Calculated properties

Within PET-MAD-S 1.6+D3(BJ) (machine-learned potential), CdHgZn2Te4 (R3m) is found to have an atomic volume of 31.2 Å³ per atom. Within GFN1-xTB (tight binding), rhombohedral BN (+1.5% biaxial strain in the (0001) plane) is found to have an atomic volume of 9.5 Å³ per atom. Measurements on unstrained BN (F-43m) find a volume of 5.91 Å³/atom (diffraction). TaCr2 (Fd-3m, cubic) was studied in DFT (PBEsol), where its atomic volume equals 13.4 Å³ per atom. As measured, TaCr2 (P63/mmc) has a volume of 14.11 Å³/atom (diffraction). Cu3Au-type TiIr3 (+2% biaxial strain in the (111) plane) was studied in r2SCAN meta-GGA, where its atomic volume equals 14.7 Å³ per atom. When unstrained TiIr3 (Pm-3m) is measured, the volume is 14.21 Å³/atom (diffraction). Within r2SCAN meta-GGA, cristobalite-type AlPO4 (I-4, tetragonal) (-2% biaxial strain in the (001) plane) is found to have an atomic volume of 15.0 Å³ per atom. In the lab, unstrained AlPO4 (P3121) shows a volume of 12.89 Å³/atom (diffraction). Within BEEF-vdW, CaLiScIn (F-43m, cubic) is found to have an atomic volume of 25.2 Å³ per atom. Within r2SCAN meta-GGA, Al6P5As (P-4m2, tetragonal) is found to have an atomic volume of 20.9 Å³ per atom. Within AM05+SOC, full-Heusler ScNi2In is found to have an atomic volume of 14.8 Å³ per atom. Within PET-MAD-S 1.6 (machine-learned potential), Sc2InAl2N5 (R-3m, rhombohedral) is found to have an atomic volume of 10.3 Å³ per atom. KHI2 (I4/mcm, tetragonal) (+3% biaxial strain in the (001) plane) was studied in PET-OMat-S (machine-learned potential), where its atomic volume equals 38.6 Å³ per atom. SrIrZn (Imma) was studied in optB86b-vdW, where its atomic volume equals 19.5 Å³ per atom. ordered Si0.5Ge2.5N4 (Cc, monoclinic) was studied in r2SCAN meta-GGA, where its atomic volume equals 12.0 Å³ per atom.